ordered Ga0.75Al0.25P (space group Cm) by RPBE -> calculated VBM–CBM gap 1.65 eV
SnSSe (space group C2/m) by HSE06 -> calculated VBM–CBM gap 1.46 eV [measured: SnSSe (alloy, P-3m1): band gap = 1.59 eV (nanostructure, diffuse reflectance)]
bronze-phase TiO2 by PBEsol -> calculated VBM–CBM gap 2.79 eV [measured: band gap = 3.0 eV (TiO2 (B), n-type)]
alpha-RbAlF4 (space group P4/mbm), (100) surface, 7.8 Å film by PBE -> calculated VBM–CBM gap 5.86 eV
BiPO4 (space group Cmcm), (001) surface, 3.6 Å film by r²SCAN -> calculated VBM–CBM gap 3.55 eV [measured: bulk BiPO4 (phase not stated): band gap = 4.2 eV (approximate value)]
ordered Ba0.5Sr0.5F2 (11-20) (space group R-3m), slab thickness = 6.4 Å by PBE -> calculated VBM–CBM gap 5.16 eV
ScSbGe2Se5 (space group P3m1) by rVV10 -> calculated VBM–CBM gap 0.61 eV
Hf4CP4 (space group I4/mmm) by PBEsol -> calculated VBM–CBM gap 0.00 eV